Simulation summary

At the PBE0 level, a neutral S interstitial in Mg6SeSTe4 in C2/m (36-atom cell) shows a theoretical widest gap near the Fermi level of 2.137 eV and a theoretical gap between filled and empty levels of 2.137 eV.
At the rev-vdW-DF2 level, a nanosheet of tungsten(IV) sulfide (WS₂) in P6₃/mmc (2-layer-thick film) shows an electron affinity of 4.10 eV. In the lab, WS2 (R3m) shows an electron affinity of 3.62 eV (film, 1 layer, inverse photoemission with UPS).
According to AM05, a (110)-oriented delta-titanium(II) hydride surface (d_slab = 7.7 Å) has a density of states within about 0.2 eV of the Fermi level of 0.489 states/eV per atom.
According to DFT (PBE), Au substituting for Zn in SrPdZnSi2 in I-4m2 (1 in 5) has a lattice constant a of 4.303 Å, a lattice constant c of 10.24 Å, a mean distance from the doped site to its 4 nearest neighbours of 2.542 Å and a change in volume per atom of 0.743 %.
According to Stillinger-Weber (force field), Cd₄SeS₃ in P4̄3m has a volume of 25.5 Å³/atom.
At the r²SCAN+rVV10 level, V(Ge)× in SnGeO₂ in P4/nmm (32-site supercell, all Δμ = 0 relative to the elemental phases) shows a formation energy of 0.79 eV.
At the AM05 level, Al(P)× in AlGaNP in R3m (supercell size: 28 atoms) shows a theoretical widest gap near the Fermi level of 0.434 eV and a theoretical gap between filled and empty levels of 0.434 eV.
At the DFT (PBEsol) level, Ti(Hf) in HfZrW₄ in F4̄3m (1/4 substitution) (remark: doubtful: it includes the strain energy of another functional's geometry) shows a substitution energy of 0.67 eV.
According to r²SCAN+rVV10, HfZrSi2Se2 in P4mm has a highest zone-centre vibration of the computed cell of 396.9 cm⁻¹.
At the DFT (PBEsol) level, a (112̄0)-oriented Ag₂Cu₂Al surface in R3m (d_slab = 7.0 Å) shows a surface energy of 1.20 J/m2.
According to r2SCAN meta-GGA, RuB2 in Pmmn has a density of states within about 0.4 eV of the Fermi level of 0.218 states/eV per atom.
At the PBE+D3(BJ) level, NbWSe₄ in Cm shows a density of states within about 0.2 eV of the Fermi level of 0.497 states/eV per atom.
At the DFT-LDA level, GeBiSbTe₄ in R3m (remark: without LO-TO splitting) shows a highest zone-center phonon of 176 cm-1.
At the DFT (PBEsol) level, the (11-20) surface of In3GaAlAs5 in R3m (8.4 Å film) shows a surface energy of 0.56 J/m2.
According to DFT (PBEsol), Bi substituting for Sn (site 2 of 2) in HfSn3O8 in P2/m (1 in 6) has a substitution energy of 2.66 eV.
At the DFT (PBE) level, a (101̄0)-oriented wurtzite germanium carbide surface (14.1 Å layer with hydrogen surface passivation) shows an ionization potential of 4.35 eV.
At the DFT (PBEsol) level, InAl₃P₄ in I4̄2m shows a volume of 21.5 Å³/atom.
According to DFT (PBE), the (112̄0) surface of zinc(II) sulfide (ZnS) in R3m (d_slab = 5.8 Å) has a mean distance to the nearest neighbour of 2.294 Å, a distance between the film's outermost nuclei of 4.092 Å and a shortest distance between two atoms of 2.261 Å.
At the revPBE level, a (010)-oriented Ca₂PdCd surface in Amm2 (d_slab = 8.3 Å) (remark: doubtful: it includes the strain energy of another functional's geometry) shows a surface energy of 0.54 J/m2.
At the DFT (PBEsol) level, Pd(Cr) in spinel magnesium thiochromite (dopant: Pd, 25%) (remark: doubtful: the moment doesn't fit the electron count, so bands are partly filled on this k-mesh) shows a net spin moment of the cell of 8.308 μB and a largest spin moment on one atom of 2.784 μB.
At the DFT (PBEsol) level, a (010)-oriented orthorhombic palladium disulfide surface (d_slab = 5.6 Å) shows an ionization potential of 5.56 eV.
According to r2SCAN meta-GGA, a (110)-oriented rocksalt lanthanum monotelluride surface (d_slab = 6.8 Å) (remark: doubtful) has a work function of 2.60 eV.
At the MACE-MPA-0 (machine-learned potential) level, a (001)-oriented Ni₂Cu₂Al₃ surface in C2/m (d_slab = 5.9 Å) shows a surface energy of 1.69 J/m2.
At the r2SCAN meta-GGA level, tetragonal dimanganese antimonide in P4/nmm (remark: not the ground state) shows a density of states within about 0.4 eV of the Fermi level of 0.581 states/eV per atom, a spin polarisation near the Fermi level of -34.44 % and a largest spin moment on one atom of 3.955 μB. Experiment gives Mn2Sb (P4/nmm) an ordered moment of 2.1 μB (for Mn, site I, neutron diffraction).